Calculated properties

[GGA-PBE] Cs4LiAgBi2 [#38], superlattice with a 2 + 2 repeat: mean distance from Li to its 2 nearest neighbours = 2.774 Å
[optB88-vdW] Pb2Sn2S2TeSe [#6], superlattice with a 1 + 1 repeat: hole mass (harmonic mean over directions) = 0.150 m_e
[DFT-LDA] AgAuCuIn [#25], superlattice with a 1 + 1 repeat: density of states within about 0.4 eV of the Fermi level = 0.290 states/eV per atom
[r2SCAN meta-GGA] HfSnGeSiO8 [#82], superlattice with a 1 + 1 repeat: mean electron effective mass = 0.38 m_e
[GFN1-xTB (tight binding)] Al2PAs [#160]: bulk modulus = 69 GPa
[DFT-LDA] molybdenum(IV) telluride, sheet, bilayer, one layer rotated by 180°, Te directly above Te: binding energy of the two layers = 0.086 J/m²
[r2SCAN meta-GGA] Mg2Cu2SnSb [#31], superlattice with a 2 + 2 repeat: formation energy = -0.27 eV/atom
[GGA-PBE] Rh [Fm-3m]: volume = 14.1 Å³/atom; vs measured: volume 13.75 Å³/atom (diffraction)
[rSCAN] Mg2Co2N [#123] (remark: not the ground state; doubtful: it includes the strain energy of another functional's geometry): formation energy = -0.06 eV/atom
[GGA-PBEsol] CsKNa2Au4 [#47], superlattice with a 2 + 2 repeat: formation energy = -0.16 eV/atom
[MACE-MPA-0 (machine-learned potential)] AlAs [P63mc]: volume = 18.5 Å³/atom; vs measured: AlAs (F-43m): volume 22.67 Å³/atom (diffraction)
[SevenNet-l3i5+D3(BJ) (machine-learned potential)] Al2SeS, sheet, parallel-stacked bilayer, Se on top of S: binding energy of the two layers = 0.146 J/m²